First-principles data

BaSr₄ in No. 166 was studied in DFT-PBEsol, where its ΔEf equals 0.01 eV per atom.
HfZr₃Se₈ in No. 164 (biaxially strained by +1.6% in the (0001) plane) was studied in PET-OMat-S+D3(BJ) (machine-learned potential), where its E_strain equals 5.109 meV/atom and its mean in-plane stress (negative in compression) equals 2.028 GPa.
VPtNi in C2/c (-1.2% biaxial strain in the (001) plane) was studied in DFT-PBEsol, where its unit-cell parameter a equals 4.455 Å, its unit-cell parameter b equals 7.785 Å, its lattice constant c equals 4.583 Å, its D_calc equals 13.55 g/cm³, its average nearest-neighbor distance ⟨dNN⟩ equals 2.553 Å and its shortest center-to-vertex distance in the Pt coordination polyhedron equals 2.548 Å.
Within DFT-PBEsol, RuNiSi₄ in No. 166 is found to have a unit-cell parameter a of 3.862 Å, a lattice constant c of 19.38 Å, a D_calc of 5.416 g/cm³, an average nearest-neighbor distance ⟨dNN⟩ of 2.352 Å, a shortest center-to-vertex distance in the Ru coordination polyhedron of 2.406 Å and a distance from ruthenium to the furthest atom in its first coordination sphere of 2.443 Å.
In₄BP₅ in No. 8 was studied in PET-OMAD-S (machine-learned potential), where its Debye temperature ΘD from the average sound velocity equals 324.0 K.
When unstrained InGaO3 (P63/mmc) is measured, the volume is 11.42 Å³/atom (diffraction). InGaO3 in R-3 (-2.4% uniaxial strain along [1-100]) was studied in PET-OMat-S (machine-learned potential), where its V/N equals 11.5 A^3/atom.
Ta2V3CN4 in I4/mmm was studied in DFT-PBE (remark: doubtful: it includes the strain energy of another functional's geometry), where its ΔEf equals -0.83 eV per atom.
As measured, Pb (Fm-3m) has a volume of 30.32 Å³/atom (diffraction). Within DFT-r2SCAN, Pb in No. 229 is found to have a V/N of 30.8 A^3/atom.